DFT results

MgCd2ZnO4 in P3m1, +1.2% biaxial strain in the (10-10) plane by HSE => calculated min. direct gap 1.463 eV
B2 NbRu in Pm-3m by GGA-PBEsol => lattice constant a 3.137 angstrom, mass density 10.44 g/cm^3, average nearest-neighbor distance ⟨dNN⟩ 2.717 angstrom; vs observed: a = 3.185 Å (β austenite, B2, high-temperature phase)
CrTiHfN3 in P3m1, +2.4% uniaxial strain along [0001] by SevenNet-l3i5 (machine-learned potential) => volume per atom 10 Å^3/atom
BaZrPb2Se7 in Imma by GGA-PBE (remark: doubtful: the gap is so narrow that the bands may be crossed or inverted) => calculated energy gap 0.1 eV
Hg5Se2Te3 in R3m, +3% biaxial strain in the (001) plane, other dimensions held by GGA-PBE => minimum optical phonon frequency ω_min at the Γ point (imaginary modes negative) 16.07 cm^-1
NbOS in Cmmm, at 6 GPa by GGA-PBE => DOS near EF (about ±0.2 eV) 0.511 states/eV per atom
Bi2O2Se in I4/mmm, -1.5% uniaxial strain along [001] by HSE06@PBE => calculated min. direct gap 2.202 eV
Pb4MgSnTe6 in P-3m1, on the lattice of Pb4CdSnTe6 by PBE0 => calculated energy gap 1.6 eV
Ti3Co3Ge2Si in P-6, +2.4% uniaxial strain along [1-100] by r²SCAN => DOS near EF (about ±0.2 eV) 0.743 states/eV per atom, ΔE vs. the undeformed cell 5.169 meV atom⁻¹, axial stress under uniaxial loading (tensile positive) 5.118 GPa
orthorhombic SiSe2 in Ibam by r2SCAN+rVV10 => calculated energy gap 2.0 eV; vs observed: SiSe2 (phase not stated): band gap = 2.4 eV
Cs2AuBiI6 in P4/mmm by MACE-MPA-0 (machine-learned potential) => VRH shear modulus G 7.04 GPa, Young's modulus (Voigt–Reuss–Hill average) 18.26 GPa, stiffness matrix element C11 43.52 GPa, stiffness matrix element C12 10.63 GPa, stiffness matrix element C13 8.93 GPa, stiffness matrix element C33 13.29 GPa
As4SeS in Pc by GGA-PBEsol => mass density 5.404 g/cm^3, average nearest-neighbor distance ⟨dNN⟩ 2.395 angstrom, lattice constant a 6.280 angstrom, b lattice parameter 10.54 angstrom, c-axis lattice parameter 3.866 angstrom, lattice angle β of the conventional cell 99.35 °
FePt2Co in P4/mmm by PET-OMat-S (machine-learned potential) => ΔEf -0.2 eV/atom
NiFePBr, sheet by GGA-PBE => DOS near EF (about ±0.2 eV) 0.624 states/eV per atom
LuYAl2O6 in Fm-3m, on the lattice of LaYAl2O6 by GGA-PBEsol => calculated energy gap 2.9 eV
AgCuS in Cmcm, -2.4% uniaxial strain along [100] by r²SCAN => lattice constant a 3.842 angstrom, b lattice parameter 6.861 angstrom, c-axis lattice parameter 8.320 angstrom, mass density 6.161 g/cm^3, average nearest-neighbor distance ⟨dNN⟩ 2.316 angstrom, shortest Cu–neighbor distance in the first coordination shell 2.251 angstrom; vs observed: AgCuS (Cmcm): a = 4.06, b = 6.66, c = 7.99 Å (diffraction, on the paper's own axes); unstrained AgCuS (stromeyerite, Cmcm): density = 6.26 g/cm³ (from X-ray cell)